[DFT-r2SCAN] tetragonal FeCu (P4/mmm) (remark: doubtful: it includes the strain energy of another functional's geometry): ΔHf = 0.07 eV per atom [expt.: FeCu (alloy, Fm-3m): formation enthalpy = 25.99 kJ/mol, or 0.1347 eV/atom (DSC heat of decomposition into Fe and Cu)]
[DFT-PBEsol] orthorhombic PdAg2ZnAl4 (Amm2), under biaxial strain of +1.6% in the (010) plane, other dimensions fixed: density of states within about 0.2 eV of the Fermi energy = 0.258 states/eV per atom, half-trace of the in-plane stress tensor (compression negative) = 3.836 GPa
[PET-OMAD-S+D3(BJ) (machine-learned potential)] hexagonal PbHgSeTe (P63mc), biaxially strained by +1.6% in the (0001) plane: strain-induced change in total energy = 2.711 meV atom⁻¹, half-trace of the in-plane stress tensor (compression negative) = 0.818 GPa
[WC] LuCuS2 (P3m1): ΔHf = -1.48 eV per atom
[PBE+D3(BJ)] La5AgPb3 (P63/mcm), +0.8% biaxial strain in the (10-10) plane: density of states within about 0.4 eV of the Fermi energy = 0.958 states/eV per atom
[DFT-PBE] rock-salt zirconium carbide: density of states within about 0.2 eV of the Fermi energy = 0.152 states/eV per atom, Fermi-surface average of vF = 5.623 10⁵ m/s, Voigt–Reuss–Hill shear modulus = 165.2 GPa, E_VRH = 399.8 GPa, stiffness matrix element C11 = 470.6 GPa, stiffness matrix element C12 = 109.5 GPa [expt.: shear modulus = 168 GPa (average shear modulus), Young's modulus = 402 GPa (before irradiation), C11 = 472 GPa (rock salt, single crystal), C12 = 98.7 GPa (cubic, single crystal, 298 K)]
[DFT-PBE] hexagonal aluminum nitride (P63/mmc): static relative permittivity = 19.4 [expt.: AlN (wurtzite, P63mc): static permittivity = 8.5 (300 K)]
[B3LYP] FeSi-type osmium monosilicide (P213), biaxially strained by +2% in the (111) plane: computed direct band gap = 1.569 eV [expt.: unstrained OsSi (cubic FeSi type, P213): band gap = 0.34 eV (300 K)]